Simulation summary

With BLYP+U, we obtain for scheelite-type ScVO4 a calculated widest gap in the density of states around E_F of 2.882 eV and a calculated energy gap between occupied and unoccupied states of 2.882 eV. Experimentally, ScVO4 (I41/amd) has an optical gap of 3.49 eV (77 K, lowest band of the luminescence excitation spectrum).
Calculations on a neutral Ta-on-Ti antisite defect (TaTi) (site 2 of 3) in trigonal Ti3TaAl2N2 in P3m1, No. 156 (32-atom supercell) with HSE06 yield a DOS near E_F (about ±0.4 eV) of 0.303 states/eV per atom.
Calculations on a neutral La vacancy defect (VLa) (14-fold site) in orthorhombic La5Pd2Ga in Fmmm, No. 69 (supercell size: 32 atoms, reference: pure elements) with r²SCAN+SOC (remark: doubtful: it includes the strain energy of another functional's geometry) yield a formation enthalpy of 0.88 eV.
With PBEsol+D3, we obtain for a (100)-oriented tetragonal InAl4N5 surface in I-4, No. 82 (d_slab = 7.1 Å) (remark: doubtful: it includes the strain energy of another functional's geometry) an E_surf of 3.86 J/m2.
With r2SCAN, we obtain for orthorhombic GdZn2Al2 in Fmmm, No. 69 a volume per atom of 18.4 Å³ per atom.
With HSE06, we obtain for orthorhombic YNiGe2 in Cmcm, No. 63 a calculated E_gap of 0.00 eV.
With r²SCAN+rVV10, we obtain for InGaSe3 in Cmc21 a volume per atom of 25.6 Å³ per atom.
With r²SCAN+SOC, we obtain for a neutral La vacancy defect (VLa) (next to 2 Pd and 1 Pt) in tetragonal La8PtPd5 in I-4, No. 82 (supercell size: 28 atoms, reference: pure elements) (remark: doubtful: it includes the strain energy of another functional's geometry) a formation enthalpy of 1.88 eV.
Calculations on a (010)-oriented monoclinic Y2ZnSn surface in P21/m, No. 11 (d_slab = 8.4 Å) with LDA yield a DOS near E_F (about ±0.2 eV) of 0.971 states/eV per atom.
Calculations on a (10-11) film of Fe4Ni (about 8 Å thick ({733} on the underlying cubic axes), with Mn for the outermost Fe) with PBEsol yield a calculated E_gap of 0.00 eV.
Calculations on Sr at the K position (SrK) in orthorhombic K2CdO2 in Pbcn, No. 60 (1 in every 16 substituted) with PET-MAD-S 1.6 (machine-learned potential) yield a substitutional energy of -1.82 eV.
Calculations on tetragonal CrPt2Ni in P4/mmm, No. 123 with PBEsol yield an elastic stiffness coefficient c13 of 185.4 GPa, an elastic stiffness coefficient c33 of 354.7 GPa, an elastic stiffness coefficient c44 of 143.4 GPa, a maximum local spin moment of 2.526 μ_B and a Poisson's ratio (Voigt–Reuss–Hill average) of 0.291.
Calculations on hexagonal ScPdP in P-62m, No. 189 with PBEsol+DMFT yield a largest screened d-shell local moment in the paramagnetic phase of 0.014 μ_B, a maximum short-time (τ = 0) d-shell moment of 0.744 μ_B and a quasiparticle mass enhancement of 1.005.
Calculations on a (110)-oriented tetragonal Zr2NbBi surface in P4/mmm, No. 123 (d_slab = 10.4 Å) with r2SCAN yield a mean nearest-neighbour distance of 2.940 angstrom, a film thickness t from the outermost nuclear positions of 8.750 angstrom and a smallest interatomic separation of 2.846 angstrom.
Calculations on rhombohedral Cd5HgTe6 in R3, No. 146 with HSE06 yield a calculated widest gap in the density of states around E_F of 1.234 eV and a calculated energy gap between occupied and unoccupied states of 1.234 eV.
Calculations on monoclinic HfTaSeTe3 in Pm, No. 6 with rev-vdW-DF2 yield a DOS near E_F (about ±0.4 eV) of 0.461 states/eV per atom.
With BEEF-vdW, we obtain for Ti3W3Al2 in R32 a calculated E_gap of 0.00 eV.
Calculations on a (100) film of BiAlO3 (about 8 Å thick (on the ordered crystal's own axes), with La for the outermost Bi) with HSE06 yield a calculated E_gap of 3.91 eV.
With LDA, we obtain for a (11-20)-oriented rhombohedral Hf2ZnN surface in R-3m, No. 166 (d_slab = 9.6 Å) a DOS near E_F (about ±0.2 eV) of 0.504 states/eV per atom.
Calculations on a (010)-oriented orthorhombic SrAu2SnS4 surface in I222, No. 23 (d_slab = 11.4 Å) with r2SCAN yield an E_surf of 0.38 J/m2.
Calculations on orthorhombic Ca2MgAsSb in Cmc21, No. 36 with r²SCAN+D3(BJ) yield a calculated smallest direct gap of 1.518 eV.
With HSE06, we obtain for a (11-20)-oriented rhombohedral Ag6Cu surface in R-3m, No. 166 (d_slab = 5.7 Å) (remark: doubtful: it includes the strain energy of another functional's geometry) an E_surf of 0.95 J/m2.
Calculations on Sb at the Si position (SbSi) in tetragonal Cu2MnSiSe4 in I-42m, No. 121 (1 in every 4 substituted) with HSE06 (remark: doubtful: the moment doesn't fit the electron count, so bands are partly filled on this k-mesh) yield a calculated widest gap in the density of states around E_F of 0.473 eV, a calculated energy gap between occupied and unoccupied states of 0.000 eV, a total spin magnetic moment of the cell of 19.5 μ_B and a maximum local spin moment of 4.474 μ_B.
With r2SCAN, we obtain for a (11-20)-oriented rhombohedral AgF2H surface in R-3m, No. 166 (d_slab = 3.7 Å) a film thickness t from the outermost nuclear positions of 1.930 angstrom and a smallest interatomic separation of 1.139 angstrom.
With r2SCAN, we obtain for orthorhombic Ti2VTa3Ge3 in Amm2, No. 38 a DOS near E_F (about ±0.4 eV) of 0.754 states/eV per atom and an alloy formation enthalpy from the P-62m parent compounds TiTaGe and VTaGe of 31.65 meV atom⁻¹.
With r²SCAN+D3(BJ)-ATM, we obtain for W2GeSi3 in P21/m a DOS near E_F (about ±0.4 eV) of 0.118 states/eV per atom.
With PBEsol, we obtain for a neutral N interstitial in Zr5Sb3P in P63/mcm (36-atom cell, from the pure elements) a formation enthalpy of 0.54 eV.
With r2SCAN, we obtain for Ga substituting for Pt (next to 8 Co and 4 Pt) in Co4Pt5 in I4/mmm (1 in 15) an a-axis length of 8.086 angstrom, a cell length c of 3.727 angstrom, a mean distance between the dopant and its 12 nearest neighbours of 2.684 angstrom and a lattice volume change on a per-atom basis of -0.472 %.
Calculations on a (100)-oriented tetragonal Mg2Ru2P surface in P4/mbm, No. 127 (d_slab = 6.0 Å) with r²SCAN+SOC yield an E_surf of 1.89 J/m2.
Calculations on N at the S position (NS) (next to 3 Hf) in trigonal HfSn2S2Se4 in P3m1, No. 156 (1 in every 8 substituted) with HSE06+D3(BJ) yield a calculated energy gap between occupied and unoccupied states of 0.000 eV.
Calculations on a (10-11)-oriented hexagonal SrO surface in P63/mmc, No. 194 (d_slab = 6.0 Å) with PBEsol yield an E_surf of 0.99 J/m2.
Calculations on tetragonal Hf4P5 in I4/m, No. 87 with PET-MAD-S 1.6 (machine-learned potential) yield a volume per atom of 19.2 Å³ per atom.